kyawthuite (BiSbO4): theory against experiment

Volume. In the lab it is 12.86 Å³/atom (293 K, diffraction). Calculations give 13.24 Å³/atom with HSE06 hybrid DFT, 14.6 Å³/atom with BLYP, 13.14 Å³/atom with r2SCAN meta-GGA, 13.88 Å³/atom with B3LYP, 13.86 Å³/atom with DFT (PBE), 13.06 Å³/atom with DFT (PBEsol), 13.19 Å³/atom with optB86b-vdW, 13.89 Å³/atom with BEEF-vdW, 12.92 Å³/atom with r²SCAN+D3, 14.46 Å³/atom with RPBE, 12.62 Å³/atom with DFT-LDA, 13.22 Å³/atom with PBE0, 12.89 Å³/atom with r²SCAN+rVV10 and 13.29 Å³/atom with AM05.

Static dielectric constant. In the lab it is 20.1 (powder, dielectric measurement at 1 MHz) and 19.3 (powder, microwave dielectric measurement). Calculations give 22.3 with DFT-LDA, 22.9 with PBE+D3, 18.5 with PBE0, 20.8 with DFT (PBE), 20.1 with BLYP, 18.4 with HSE06 hybrid DFT, 18.2 with r²SCAN0, 21.79 with DFT (PBEsol), 20.2 with RPBE, 20.2 with revPBE, 20.2 with r²SCAN+D3, 19.8 with r2SCAN meta-GGA, 20.5 with r²SCAN+rVV10 and 19.2 with HSEsol.

Highest zone-center phonon (calculated without LO-TO splitting). Measurements give 783 cm⁻¹ (powder, Raman). Calculations give 727 cm⁻¹ with revPBE+D3, 768 cm⁻¹ with LAK, 689 cm⁻¹ with rVV10, 774 cm⁻¹ with r2SCAN meta-GGA, 733 cm⁻¹ with DFT (PBEsol), 691 cm⁻¹ with RPBE, 751 cm⁻¹ with DFT-LDA, 632.8 cm⁻¹ with SevenNet-l3i5 (machine-learned potential), 727 cm⁻¹ with PET-OMat, harmonic, on a structure that the potential relaxed and DFT didn't, 803 cm⁻¹ with PBE0, 779 cm⁻¹ with r²SCAN+D4, 813 cm⁻¹ with HSEsol, 712 cm⁻¹ with DFT (PBE) and 801 cm⁻¹ with HSE06 hybrid DFT.